Calculated properties

As measured, unstrained Pt5La (P6/mmm) has a volume of 18.42 Å³/atom (diffraction). At the optB88-vdW level, hexagonal Pt5La (space group No. 191) (-0.8% [1-100] uniaxial strain) shows a volume per atom of 19 Å^3/atom.
Experiment gives AlMn2B2 (Cmmm) a volume of 9.35 Å³/atom (diffraction). At the DFT (PBE) level, AlMn2B2 MAB phase shows a volume per atom of 9 Å^3/atom.
According to DFT-LDA, In2GaP3 (space group Cc) has a volume per atom of 23 Å^3/atom.
According to PBE+D3(BJ), CsCl-type CsBr (space group No. 221) (at 4 GPa) has a volume per atom of 33 Å^3/atom.
Experimentally, Si (Fd-3m) has a volume of 20.02 Å³/atom (298 K, diffraction). At the DFT (r2SCAN) level, Si-II shows a volume per atom of 15 Å^3/atom.
At the PET-MAD-S 1.6 (machine-learned potential) level, cubic AgRb2SbCl6 ((111)-plane biaxial strain: +2.4%) shows a volume per atom of 31 Å^3/atom.
According to PET-MAD-S 1.6 (machine-learned potential), tetragonal AuCs2F4 (space group No. 139) ((001)-plane biaxial strain: -1.2%) has a volume per atom of 22 Å^3/atom.
At the DFT-LDA level, rhombohedral AlCu6Ir (space group No. 166) shows a volume per atom of 12 Å^3/atom.
At the PET-OMAD-S (machine-learned potential) level, trigonal GeTiO4 (space group No. 164) (at 2 GPa) shows a volume per atom of 22 Å^3/atom.
According to DFT (r2SCAN), Mg3Cd3SeTe5 (space group P3m1) (+1.2% biaxial strain in the (10-10) plane) has a volume per atom of 34 Å^3/atom.
At the DFT (PBEsol) level, cubic Zn2HgMg (space group No. 225) shows a volume per atom of 18 Å^3/atom.
At the optB88-vdW level, orthorhombic WTiAs2 (space group No. 44) ((010)-plane biaxial strain: -1%) shows a volume per atom of 17 Å^3/atom.